First-principles data

- rhombohedral Gd₂SeP (space group No. 166), +1.5% equibiaxial strain in (0001): PBEsol a 4.079 angstrom, unit-cell parameter c 19.70 angstrom, ρ 7.450 g/cm3, average nearest-neighbour interatomic distance 2.841 angstrom, shortest bond length from Se to its first coordination sphere 2.933 angstrom, distance from selenium to the furthest atom in its first coordination sphere 2.933 angstrom
- ordered W₀.₅Mo₀.₅Se₂, atomically thin sheet, both in-plane lattice constants changed by -2.4%: PBEsol calculated bandgap energy 1.43 eV
- hexagonal Ga₂SbBr (space group No. 187), at the lattice parameters of Ga₂SbCl: rev-vdW-DF2 calculated bandgap energy 0.00 eV
- trigonal ordered Mg₀.₂₅Cd₀.₂₅Zn₀.₅O (space group No. 156), +2% equibiaxial strain in (112̄0): PBEsol average volume per atom 13.1 Å³/atom
- InGaO3 (space group R3c), +3% biaxial strain in the (0001) plane: PBEsol (remark: without LO-TO splitting) top zone-centre optical mode 592 cm-1
- hexagonal HfB₂ (space group No. 191), at the lattice parameters of TaB₂: MACE-MPA-0 (machine-learned potential) (remark: without LO-TO splitting) top zone-centre optical mode 799 cm-1
- orthorhombic ordered W₀.₂₅Mo₀.₇₅S₂ (space group No. 44), -1% equibiaxial strain in (010): PET-OMat-S+D3(BJ) (machine-learned potential) average volume per atom 17.3 Å³/atom
- cubic SrTiO₃ (space group No. 221), -3% equibiaxial strain in (111): rigid-ion Morse (force field) (remark: without LO-TO splitting) top zone-centre optical mode 777 cm-1 [experiment: unstrained SrTiO3 (cubic perovskite, Pm-3m): highest zone-centre phonon = 546.1 cm⁻¹ (single crystal, 300 K, FTIR reflectivity)]